Computed values

r²SCAN+D4 predicts that LiCuWSe4 in I222 has a cell volume per atom of 25.7 A^3/atom.
r²SCAN+D4 predicts that HgCdSbBr in Pmma has a cell volume per atom of 34.9 A^3/atom.
r2SCAN gives NdAgTi2O6 in R32 a cell volume per atom of 11.5 A^3/atom.
r²SCAN+rVV10 predicts that Ge3(PO4)Cl3 in R3 has a cell volume per atom of 20.8 A^3/atom.
r²SCAN+rVV10 predicts that KCuMnSe2 in I-4m2 has a cell volume per atom of 22.3 A^3/atom.
r2SCAN predicts that YB3O6 (yttrium metaborate) in P1 has a cell volume per atom of 11.5 A^3/atom.
r2SCAN predicts that ferroelectric potassium dihydrogen phosphate has a cell volume per atom of 12.1 A^3/atom. Measurements on KH2PO4 (Fdd2) find a volume of 11.85 Å³/atom (diffraction).
r2SCAN gives Ca6Ni2As in P-3m1 a cell volume per atom of 33.0 A^3/atom.
r²SCAN+rVV10 predicts that Mn2ZnAs2 in P-4m2 has a cell volume per atom of 19.8 A^3/atom. As measured, Mn2ZnAs2 (P-3m1) has a volume of 19.13 Å³/atom (diffraction).
r²SCAN+rVV10 predicts that RaCdBiP in P4/nmm has a cell volume per atom of 30.7 A^3/atom.
r²SCAN+rVV10 predicts that Sb2BrClF4 in Pm has a cell volume per atom of 21.9 A^3/atom.
r2SCAN predicts that BaSbO2Cl in Cmcm has a cell volume per atom of 21.1 A^3/atom. As measured, it has a volume of 20.63 Å³/atom (diffraction).